First-principles data

formula	space group	case	expt.	functional	mean atomic volume [Å^3/atom]
rock-salt CaO	Fm-3m	-	volume 13.94 Å³/atom (298 K, diffraction)	DFT (PBE)	14.1
rock-salt strontium sulfide	Fm-3m, no. 225	-	volume 27.26 Å³/atom (diffraction)	r2SCAN meta-GGA	27.7
rock-salt barium selenide	Fm-3m, no. 225	under 8 GPa	BaSe (Fm-3m) at ambient pressure: volume 35.94 Å³/atom (diffraction)	MS2	31.3
magnesium germanium nitride	R-3m, no. 166	-	-	PET-MAD-S 1.6 (machine-learned potential)	9.4
rock-salt NbC	Fm-3m	-1.6% biaxial strain in the (001) plane	unstrained NbC (Fm-3m): volume 11.16 Å³/atom (diffraction)	r2SCAN meta-GGA	11.0
HfZr2C2N	P3m1	-	-	DFT (PBEsol)	12.3
rhombohedral BaTiO3	R3m	-	volume 12.83 Å³/atom (diffraction)	DFT (PBEsol)	12.7
anti-La2O3-type Mg3Sb2	-	-	volume 26.18 Å³/atom (diffraction)	DFT (PBE)	26.4
CaGa2	P63/mmc, no. 194	-	-	DFT (PBEsol)	20.7
NaNGeO	R3m	-	-	r2SCAN meta-GGA	17.4
Al2PSb	R3m, no. 160	-	-	DFT (PBEsol)	24.6
TiMoN	R3m, no. 160	-	-	DFT-LDA	11.7
vacancy-ordered double perovskite cesium tellurium iodide	-	under 0.5 GPa	-	MACE-MPA-0 (machine-learned potential)	47.0
Al4Sb3P	P-43m, no. 215	-	-	DFT (PBEsol)	26.7
mercuric fluoride	Fm-3m, no. 225	-	volume 14.17 Å³/atom (diffraction)	DFT (PBEsol)	14.2
gold(I) sulfide	Pn-3m, no. 224	+1% equibiaxial strain in (001)	unstrained Au2S (Pn-3m): volume 21.09 Å³/atom (diffraction)	r2SCAN meta-GGA	24.5
RbYS2	R-3m, no. 166	-	volume 26.95 Å³/atom (302 K, diffraction)	DFT-LDA	25.5
CuRh	P4/mmm, no. 123	-	-	DFT (PBE)	13.2
LaIrSi3	I4mm, no. 107	+1% equibiaxial strain in (001)	unstrained LaIrSi3 (I4mm): volume 18.04 Å³/atom (diffraction)	r2SCAN meta-GGA	18.4
rock-salt cadmium sulfide	Fm-3m, no. 225	-	CdS (F-43m): volume 24.81 Å³/atom (diffraction)	DFT (PBEsol)	19.7
zinc-blende ZnS	F-43m, no. 216	-	volume 19.09 Å³/atom (diffraction)	DFT-LDA	18.6
antifluorite potassium selenide	Fm-3m, no. 225	-	volume 37.69 Å³/atom (diffraction)	r2SCAN meta-GGA	37.8
Sr2ZnN2	I4/mmm, no. 139	+1.5% equibiaxial strain in (001)	unstrained Sr2ZnN2 (I4/mmm): volume 19.24 Å³/atom (diffraction)	vdW-DF-C09	18.8
dizirconium silicide	I4/mcm, no. 140	-	volume 19.29 Å³/atom (diffraction)	MACE-MPA-0 (machine-learned potential)	19.3